According to HISS, ordered Zn0.5Cd0.5SnP1.5As0.5 in P1 has a calculated band gap of 1.48 eV.
According to PET-OMAD-S (machine-learned potential), V3Cu in Cmmm has a volume of 12.5 Å³ per atom.
At the r²SCAN level, Ti2FeIr2NiAl2 in P-4m2 shows a lowest optical phonon at the zone centre (negative if imaginary) of 122.7 cm⁻¹.
At the r²SCAN level, niobium-germanium in Pm-3m shows a volume of 17.1 Å³ per atom. Experiment gives Nb3Ge (Pm-3n) a volume of 17.25 Å³/atom (diffraction).
According to LDA, Cu3AsS4 in P-43m has a formation energy of -0.32 eV per atom. When Cu3AsS4 (enargite, Pmn21) is measured, the formation enthalpy is -179 kJ/mol (298.15 K).
At the HSE level, LaIrSn3 in I4mm (remark: doubtful: it includes the strain energy of another functional's geometry) shows a formation energy of -0.68 eV per atom.
At the MACE-MPA-0 (machine-learned potential) level, LaIrGe in P63/mmc shows an elastic constant C11 of 138.1 GPa, an elastic constant C12 of 139.0 GPa, an elastic constant C13 of 56.15 GPa, an elastic constant C33 of 85.81 GPa and an elastic constant C44 of 25.24 GPa.
According to AM05, NaLi2BrI2 in I4/mmm (under an applied pressure of 1 GPa) has a volume of 25.7 Å³ per atom.
According to GGA-PBEsol, chalcopyrite magnesium germanium arsenide has a volume of 24.6 Å³ per atom.
At the HSE level, zinc diarsenide in P-3m1 shows a volume of 19.2 Å³ per atom. Measurements on ZnAs2 (P21/c) find a volume of 23.29 Å³/atom (diffraction).
At the r²SCAN level, Li3LuSc2Te6 in P-31m shows a formation energy of -1.42 eV per atom.
At the r²SCAN level, YZn3Ru2 in Cmmm (in the YZn3Co2 lattice) shows a density of states within about 0.2 eV of the Fermi level of 0.474 states/eV per atom.
At the HISS level, HfIrCuAl in F-43m shows a bulk modulus of 190 GPa.
At the PET-MAD-S 1.6 (machine-learned potential) level, AlB2-type TaB2 in P6/mmm (-3% uniaxial strain along [11-20]) shows an energy relative to the unstrained cell of 11.73 meV/atom and a uniaxial stress, positive in tension of -13.77 GPa.
At the r2SCAN+D4 level, ordered Mg0.5Cd0.5HOCl in P3m1 shows a volume of 13.8 Å³ per atom.
At the MACE-MPA-0 (machine-learned potential) level, HgIn2SnI4 in C2/m shows a shear modulus (Hill average) of 5.34 GPa, a Young's modulus (Hill average) of 13.56 GPa, a highest zone-centre vibration of the computed cell of 99.57 cm⁻¹, a Poisson's ratio (Hill average) of 0.269, a longitudinal speed of sound in a polycrystal of 1.775 km/s and a transverse speed of sound in a polycrystal of 0.998 km/s.
According to r²SCAN, GaB2P2Sb in P3m1 has a lowest optical phonon at the zone centre (negative if imaginary) of 90.21 cm⁻¹.
At the HSE level, CaIr2SiGe in I4mm shows a lowest optical phonon at the zone centre (negative if imaginary) of 127.4 cm⁻¹.
According to LDA, Mg4NiTl in I422 has a density of states within about 0.2 eV of the Fermi level of 0.400 states/eV per atom.
At the GGA-PBEsol level, In5N2PAs2 in R3m ((0001) plane strained biaxially by +2.4%) (remark: without LO-TO splitting) shows a highest zone-center phonon of 505 cm⁻¹.
According to AM05, NiAgIn4 in P4/mmm has a density of states within about 0.2 eV of the Fermi level of 0.378 states/eV per atom.
According to r²SCAN, Ca2InNi2 in Immm has a density of states within about 0.2 eV of the Fermi level of 0.696 states/eV per atom.
At the rev-vdW-DF2 level, Sb4Se3 in R-3m (under uniaxial strain of -2% in the [1-100] direction) shows an energy relative to the unstrained cell of 1.991 meV/atom and a uniaxial stress, positive in tension of -1.055 GPa.
According to HSE, ordered Cd0.75Hg0.25SbAs in R3m ((0001) plane strained biaxially by +4.5%) has a calculated band gap of 0.00 eV.
According to GGA-PBEsol, NbNi2 in Immm (remark: without LO-TO splitting) has a highest zone-center phonon of 243 cm⁻¹.
At the LDA level, Na2GeN2 in I4/mmm (remark: doubtful) shows a hole mass (harmonic mean over directions) of 1.793 m_e.
At the rVV10 level, HfZrPtS6 in P3m1 shows an electron effective mass of 0.65 electron masses.
According to rev-vdW-DF2, 1T-tin disulfide has a calculated band gap of 1.13 eV. In the lab, it shows a band gap of 2.22 eV (CdI2 type, single crystal, 300 K, indirect, allowed transitions, optical absorption).
At the GGA-PBEsol level, Sn2Ta3SbO12 in P1 shows an electron effective mass of 0.85 electron masses.
At the HSE level, NaScO2 in R-3m (under an applied pressure of 12 GPa) shows a calculated band gap of 0.00 eV.
At the MACE-MPA-0 (machine-learned potential) level, Sc2SeP in P6_3/mmc shows a lowest optical phonon at the zone centre (negative if imaginary) of 93.30 cm⁻¹.
At the GGA-PBEsol level, Cs2K2OI2 in I4/mmm shows an electron effective mass of 0.33 electron masses.